Calculated properties

When GaNbO4 in Pnc2, no. 30 is calculated with DFT (LDA) (remark: doubtful), the hole eff. mass (directional harmonic avg.) is 2.148 m_0.
We ran DFT-r2SCAN on otavite (CdCO3) in R-3c (at 1.5 GPa) and found that its a is 4.954 Å, its lattice parameter c is 16.11 Å, its crystallographic density Dx is 5.017 g cm⁻³, its mean distance to the closest neighbouring atom is 1.490 Å, its shortest bond length from Cd to its first coordination sphere is 2.293 Å and its d_max from Cd to its first coordination shell is 2.293 Å. In experiments on CdCO3 (R-3c) at ambient pressure, a = 4.92, c = 16.296 Å (X-ray powder diffraction). In experiments on CdCO3 (otavite, R-3c) at ambient pressure, the density is 5.0265 g/cm³ (X-ray).
We ran DFT-PBEsol on Y4HfRu in P4/mmm, no. 123 and found that its density of states within about 0.2 eV of the Fermi energy is 1.204 states/eV per atom, its VRH shear modulus G is 21.27 GPa, its Young's modulus (Voigt–Reuss–Hill average) is 56.23 GPa, its elastic tensor component C11 is 133.2 GPa, its elastic tensor component C12 is 14.23 GPa and its elastic tensor component C13 is 41.01 GPa.
When Zn2HfO4 in Imma, no. 74 is calculated with DFT-HSE06, the calculated min. direct gap is 4.371 eV.